PbBi2HfO6 [R3] by mBJ → calculated direct band gap 3.459 eV
In3Al2P2N2As [Pm], uniaxial strain ∥ [001]: +3%, transverse dimensions constant by PET-OMat-S (machine-learned potential) → strain energy E_s 8.548 meV per atom, longitudinal stress in uniaxial tension (+) or compression (−) 4.464 GPa
Rb2MgBr2Cl2 [I4/mmm], on the lattice of Cs2MgBr2Cl2 by DFT (r2SCAN) → direction-averaged hole mass m_h (harmonic mean) 2.415 m_0
barium tetragermanate [P321], (11-20) plane strained biaxially by +1.6%, remaining dimensions unchanged by DFT (r2SCAN) → mean biaxial stress (tension positive) 3.539 GPa
Ag2NiGeSe4 [I-4], opposite spins on successive (001) layers by DFT-PBEsol → density 5.991 g/cm3, mean nearest-neighbour distance 2.376 Å
Hf3Pd2Al3 [P-62m] by HSE12s → mean atomic volume 18.3 Å3/atom
Rb2CdZnF6 [Fm-3m] by DFT-PBEsol → enthalpy of formation -2.48 eV atom⁻¹
Sr3As2 [Fdd2] by optB86b-vdW (remark: doubtful: it includes the strain energy of another functional's geometry) → enthalpy of formation -1.06 eV atom⁻¹; vs observed: Sr3As2 (phase not stated): formation enthalpy = -147.3 kcal/mol (298 K)
K2HfHF5 [Amm2], at 4 GPa by B3PW91 → calculated energy gap 7.10 eV
SnPt2SSe5 [P3m1], +1% biaxial strain in the (0001) plane by DFT (LDA) → near-Fermi-level density of states (DOS, window half-width ≈ 0.2 eV) 0.143 states/eV per atom
FePt3 [P4/mmm] by LDA (VWN) → near-Fermi-level density of states (DOS, window half-width ≈ 0.4 eV) 0.994 states/eV per atom, max. atomic spin moment m_s 3.181 μB; vs observed: FePt3 (Pm-3m): ordered moment = 3.3 μB (for Fe)
WSn2S4Se2 [P-6m2], lattice fixed to that of WMo2S4Se2 by optPBE-vdW → near-Fermi-level density of states (DOS, window half-width ≈ 0.2 eV) 0.206 states/eV per atom
PbMoF6 [R-3m] by r2SCAN+rVV10 → near-Fermi-level density of states (DOS, window half-width ≈ 0.2 eV) 0.917 states/eV per atom, electron spin polarization in an energy window around E_F 100 %, max. atomic spin moment m_s 1.746 μB
Cs4Rb4ZnHgBi4 [C2/m], 1 GPa by DFT-PBEsol → mean atomic volume 48.0 Å3/atom
Rb2MgZn2S4 [C2/m] by DFT-PBEsol → G_VRH 20.73 GPa, modulus of elasticity (Hill average) 52.26 GPa, Poisson's ratio (Hill) 0.261, longitudinal acoustic velocity (polycrystalline average) 4.173 km/s, shear sound speed (polycrystalline) 2.374 km/s
Cr4Mg [I4/m] by LAK → near-Fermi-level density of states (DOS, window half-width ≈ 0.2 eV) 0.764 states/eV per atom
Cd2Sn2AsSb3 [C2], ε_biax = -0.75% in the (100) plane by DFT (r2SCAN) → maximum distance from As to its first-shell neighbors 2.663 Å, relative change in the (100) interplanar spacing 0.892 %
BaTa4C6 [P4/mmm] by LAK (remark: doubtful: it includes the strain energy of another functional's geometry) → enthalpy of formation 0.47 eV atom⁻¹
La6Sn3O2 [I4/mmm] by BEEF-vdW → near-Fermi-level density of states (DOS, window half-width ≈ 0.4 eV) 0.631 states/eV per atom
Hf2PtNi [P2_1/m] by mBEEF (remark: doubtful: it includes the strain energy of another functional's geometry) → enthalpy of formation -0.92 eV atom⁻¹
rhombohedral LaAlO3 [R-3c], +1.2% shear strain between [1-100] and [11-20] by r2SCAN0 → calculated energy gap 6.35 eV; vs observed: unstrained LaAlO3 (perovskite, R-3c): band gap = 5.6 eV
Li2GeF6 [R3] by DFT (r2SCAN) (remark: doubtful) → direction-averaged hole mass m_h (harmonic mean) 6.796 m_0
V6MoFe [P4/mmm], ε_biax = +2.4% in the (001) plane by DFT-PBEsol → near-Fermi-level density of states (DOS, window half-width ≈ 0.2 eV) 1.016 states/eV per atom, strain energy E_s 16.54 meV per atom, mean biaxial stress (tension positive) 8.535 GPa
Th2NAsO [P1] by DFT-PBEsol → direction-averaged hole mass m_h (harmonic mean) 0.836 m_0, G_VRH 72.94 GPa, modulus of elasticity (Hill average) 185.9 GPa, highest phonon frequency at q = 0 for the cell used in the calculation 531.8 cm⁻¹, ΔE vs. P3m1 order 0.182 meV per atom, Poisson's ratio (Hill) 0.274
Sc5Ag4Si [P4/mmm] by hybrid DFT (HSE06) (remark: without LO-TO splitting) → top zone-centre optical mode 270 cm⁻¹
HfPtIn5 [P4/mmm] by hybrid DFT (HSE06) → min. optical phonon freq. at Γ (imag. as negative) 56.85 cm⁻¹
GaSF [P3m1] by HSE06+D3 (remark: doubtful: two programs disagree under rVV10) → minimum first-shell distance around Ga 1.759 Å, maximum distance from Ga to its first-shell neighbors 1.759 Å
BeCd3Te3S [R3m] by DFT-PBEsol (remark: without LO-TO splitting) → top zone-centre optical mode 468 cm⁻¹
Sc3GaAl4N8 [Cm], ε_biax = +1% in the (010) plane by hybrid DFT (HSE06) → mean atomic volume 12.0 Å3/atom
In2Au2Sn [P3m1] by MS0 → mean atomic volume 23.6 Å3/atom
D019 Fe3Ga, -1% uniaxial deformation along [0001] by DFT-PBEsol → mean atomic volume 11.5 Å3/atom; vs observed: unstrained Fe3Ga (Pm-3m): volume = 12.67 Å³/atom (diffraction)
HgGe2O5 [P-1] by DFT (r2SCAN) → enthalpy of formation -1.45 eV atom⁻¹